MnP-type WP (Pnma), +1.5% biaxial strain in the (001) plane / DFT-PBEsol (remark: without LO-TO splitting) / ω_max(Γ): 420 cm^-1
EuAg2Zn2 (I4/mmm, no. 139) / DFT-PBEsol / lowest optical-branch frequency at the BZ center (negative for an imaginary mode): 87.28 cm^-1
CsKOsO4 (I-4) / DFT (LDA) / ⟨ε_∞⟩: 2.529 / directionally averaged long-wavelength refractive index: 1.590
Sc6CuAuIn4 (I4/mmm), +3% biaxial strain in the (001) plane / DFT (r2SCAN) / out-of-plane strain ε_⊥ for the (001) orientation: -4.349 %
CsCl-type TiRu, -1.5% uniaxial strain parallel to [111] / DFT (r2SCAN) / a-axis lattice constant: 3.061 Å / theoretical density: 8.622 g/cm³ / average nearest-neighbor distance: 2.616 Å / minimum distance from Ti to its nearest neighbors: 2.616 Å / maximum first-shell bond length around titanium: 2.663 Å / ⟨ε_⊥⟩: 0.495 % [experimental value: unstrained TiRu (Pm-3m): a = 3.07 Å (diffraction)]
Hf3ZrCN3 (Pmmm, no. 47) / DFT-PBEsol / B_0: 272 GPa
BaNa2Mg (Fm-3m, no. 225) / DFT (r2SCAN) / theoretical density: 2.267 g/cm³ / average nearest-neighbor distance: 3.669 Å / a-axis lattice constant: 8.472 Å / ⟨d_NN⟩ (Na site, 8-fold coordination): 3.669 Å
β-Sn (I41/amd), -0.5% uniaxial strain along [001] / DFT (LDA) / lowest optical-branch frequency at the BZ center (negative for an imaginary mode): 47.50 cm^-1